{"formula": "CaMoF5", "sg": "C2/c", "xc": "r2SCAN+U", "remark": "without LO-TO splitting", "top zone-centre optical mode [cm^-1]": 602}
{"formula": "PbPdSi(P2O7)2", "sg": "P21/m", "xc": "DFT (r2SCAN)", "remark": "without LO-TO splitting", "top zone-centre optical mode [cm^-1]": 1265}
{"formula": "LaAg2F6", "sg": "C2/m", "xc": "DFT (r2SCAN)", "remark": "has imaginary modes; without LO-TO splitting", "top zone-centre optical mode [cm^-1]": 416}
{"formula": "YFeO4", "sg": "I41/amd", "xc": "r2SCAN+U", "remark": "without LO-TO splitting", "top zone-centre optical mode [cm^-1]": 779}
{"formula": "KSn2I5", "sg": "I4/mcm", "xc": "r2SCAN+rVV10", "remark": "has imaginary modes; without LO-TO splitting", "top zone-centre optical mode [cm^-1]": 141}
{"formula": "ScP3O9", "sg": "Cc", "xc": "DFT (r2SCAN)", "remark": "without LO-TO splitting", "top zone-centre optical mode [cm^-1]": 1335}
{"formula": "Rb3CrF7", "sg": "P4/mbm", "xc": "r2SCAN+U", "remark": "without LO-TO splitting", "top zone-centre optical mode [cm^-1]": 645}
{"formula": "Aurivillius-phase Bi2W2O9", "sg": "Pbcn", "xc": "DFT (r2SCAN)", "remark": "without LO-TO splitting", "top zone-centre optical mode [cm^-1]": 1025}
{"formula": "beta-rubidium silanide", "xc": "DFT (r2SCAN)", "remark": "without LO-TO splitting", "top zone-centre optical mode [cm^-1]": 1953}
{"formula": "GaTa2F11", "sg": "Ibam", "xc": "DFT (r2SCAN)", "remark": "has imaginary modes; without LO-TO splitting", "top zone-centre optical mode [cm^-1]": 701}
{"formula": "MgAl2TeS6", "sg": "C2/c", "xc": "DFT (r2SCAN)", "remark": "without LO-TO splitting", "top zone-centre optical mode [cm^-1]": 477}
{"formula": "Pb2CrF7", "sg": "P21/c", "xc": "r2SCAN+U", "remark": "without LO-TO splitting", "top zone-centre optical mode [cm^-1]": 562}
{"formula": "NiPtHfO6", "sg": "P4_2nm", "xc": "r2SCAN+U", "remark": "without LO-TO splitting", "top zone-centre optical mode [cm^-1]": 775}
{"formula": "orthorhombic copper(II) tantalate", "xc": "DFT (r2SCAN)", "remark": "without LO-TO splitting", "top zone-centre optical mode [cm^-1]": 923}
{"formula": "TaMnCoGa", "sg": "F-43m", "xc": "DFT (r2SCAN)", "remark": "without LO-TO splitting", "top zone-centre optical mode [cm^-1]": 292}
{"formula": "K2MnU3O11", "sg": "R-3c", "xc": "r2SCAN+U", "remark": "without LO-TO splitting", "top zone-centre optical mode [cm^-1]": 815}
{"formula": "PrSF", "sg": "P4/nmm", "xc": "DFT (r2SCAN)", "remark": "without LO-TO splitting", "top zone-centre optical mode [cm^-1]": 348}
{"formula": "Bi5V2O12", "sg": "C2", "xc": "r2SCAN+U", "remark": "has imaginary modes; without LO-TO splitting", "top zone-centre optical mode [cm^-1]": 735}
{"formula": "Ca4NF5", "sg": "Immm", "xc": "DFT (r2SCAN)", "remark": "without LO-TO splitting", "top zone-centre optical mode [cm^-1]": 501}
{"formula": "Y4N2Te2Se", "sg": "C2/m", "xc": "DFT (r2SCAN)", "remark": "without LO-TO splitting", "top zone-centre optical mode [cm^-1]": 641}
{"formula": "hafnium disulfide (HfS2)", "sg": "Fd-3m", "xc": "DFT (r2SCAN)", "remark": "without LO-TO splitting", "top zone-centre optical mode [cm^-1]": 335, "measured": "HfS2 (1T, P-3m1): highest zone-centre phonon = 340.2 cm⁻¹ (300 K, Raman scattering)"}
{"formula": "PtN2Se2", "sg": "C2/m", "xc": "r2SCAN+rVV10", "remark": "without LO-TO splitting", "top zone-centre optical mode [cm^-1]": 2396}
{"formula": "Cu9SbAs2S12", "sg": "I-42m", "xc": "DFT (r2SCAN)", "remark": "without LO-TO splitting", "top zone-centre optical mode [cm^-1]": 343}
{"formula": "RbNdSe2", "sg": "R-3m", "xc": "r2SCAN+rVV10", "remark": "without LO-TO splitting", "top zone-centre optical mode [cm^-1]": 172}
{"formula": "Hf2N2S", "sg": "P63/mmc", "xc": "DFT (r2SCAN)", "remark": "without LO-TO splitting", "top zone-centre optical mode [cm^-1]": 644}
{"formula": "MgMnF4", "sg": "P2_1/c", "xc": "r2SCAN+U", "remark": "without LO-TO splitting", "top zone-centre optical mode [cm^-1]": 496}
{"formula": "arsenopyrite-type FeAsTe", "xc": "DFT (r2SCAN)", "remark": "without LO-TO splitting", "top zone-centre optical mode [cm^-1]": 324}
{"formula": "potassium tellurite (K2TeO3)", "sg": "P-3", "xc": "DFT (r2SCAN)", "remark": "without LO-TO splitting", "top zone-centre optical mode [cm^-1]": 765}
{"formula": "Na2Mg(SeO4)2·2H2O", "sg": "P-1", "xc": "DFT (r2SCAN)", "remark": "without LO-TO splitting", "top zone-centre optical mode [cm^-1]": 3432}
{"formula": "LaCO", "sg": "C2/m", "xc": "DFT (r2SCAN)", "remark": "without LO-TO splitting", "top zone-centre optical mode [cm^-1]": 1921}
{"formula": "Gd2GeO5", "sg": "P21/c", "xc": "DFT (r2SCAN)", "remark": "without LO-TO splitting", "top zone-centre optical mode [cm^-1]": 844}
{"formula": "CrGeSbO6", "sg": "P42nm", "xc": "r2SCAN+U", "remark": "without LO-TO splitting", "top zone-centre optical mode [cm^-1]": 809}